Simulation summary

Within DFT-PBEsol, the point defect Ge(N) in calcium magnesium nitride (P-3m1) (1 in 18) is found to have a calculated largest spacing between adjacent energy levels near the Fermi level of 0.980 eV and a calculated highest occupied to lowest unoccupied eigenvalue gap of 0.000 eV. As measured, undoped CaMg2N2 (P-3m1) has a band gap of 3.25 eV (powder, optical reflectance).
HgCoS2 (R-3m) was studied in DFT (LDA), where its density of states N(E) averaged over approximately EF ± 0.4 eV equals 0.497 states/eV per atom.
Within DFT-PBEsol, the point defect Cd(Au) in Y4AuCu2Zn (R-3m) (1 in 4) is found to have a density of states N(E) averaged over approximately EF ± 0.4 eV of 0.776 states/eV per atom.
a RhAsS(010) slab (Pca2_1) (5.8 Å film) was studied in hybrid DFT (HSE06), where its average nearest-neighbor distance equals 2.260 angstrom, its distance between the top and bottom atomic planes of the slab equals 4.086 angstrom and its minimum nearest-neighbour distance equals 2.254 angstrom.
Within DFT (r2SCAN), an Ir2BiO6(11-20) slab (P-31m) (10.6 Å film) (remark: not the ground state) is found to have a density of states N(E) averaged over approximately EF ± 0.2 eV of 0.369 states/eV per atom, an electron spin polarization in an energy window around EF of -18.66 % and a largest atomic spin magnetic moment of 0.446 μB.
Within HISS+SOC, a neutral V vacancy (site 4 of 5) in V11Ir (C2/m) (24-atom cell) is found to have a density of states N(E) averaged over approximately EF ± 0.4 eV of 0.785 states/eV per atom.
Within HISS, a (001) slab of VCuAl (about 8 Å thick, with Au for the outermost Cu) is found to have a calculated E_gap of 0.00 eV.
Within DFT (r2SCAN), Cd4S3Te (Pm) is found to have a lattice parameter a of 6.971 angstrom, a cell parameter along the b axis of 4.278 angstrom and a length of lattice vector c of 7.409 angstrom.
The (001) surface of GaAlCl4 (P21/c) (4.7 Å film) was studied in HSE12 (remark: doubtful: it includes the strain energy of another functional's geometry), where its E_surf equals 0.01 J/m^2.
The neutral point defect V(C) (site 1 of 3) in GeSi2C2Sn (P1) (24-atom cell, from the pure elements) was studied in optB88-vdW (remark: doubtful: it includes the strain energy of another functional's geometry), where its energy of formation equals -1.06 eV.
Within DFT-PBEsol, the neutral point defect Sc(i) in Sc5Sb4Se (Immm) (30-atom cell, from the pure elements) is found to have an energy of formation of 2.73 eV.
Within hybrid DFT (HSE06), the neutral point defect V(Zn) in Zn2In3 (P6_3/mmc) (30-atom cell) is found to have a density of states N(E) averaged over approximately EF ± 0.4 eV of 0.347 states/eV per atom.
Within DFT-PBEsol, Ba6Se3S2 (C2) is found to have an average volume per atom of 36.9 Å³ per atom.
Within DFT-PBEsol, an In2PAs(100) slab (Pca2_1) (10.9 Å film) is found to have an electron affinity χ of 4.41 eV.
Within PBEsol+DMFT, L12 Ni3Ge is found to have a maximum long-time d-shell magnetic moment in the paramagnetic phase of 0.086 μB and a largest instantaneous d-shell magnetic moment of 1.004 μB.
an Ag2CuInSe4(100) slab (I-42m) (3.6 Å film) was studied in DFT-PBEsol, where its electron affinity χ equals 5.56 eV.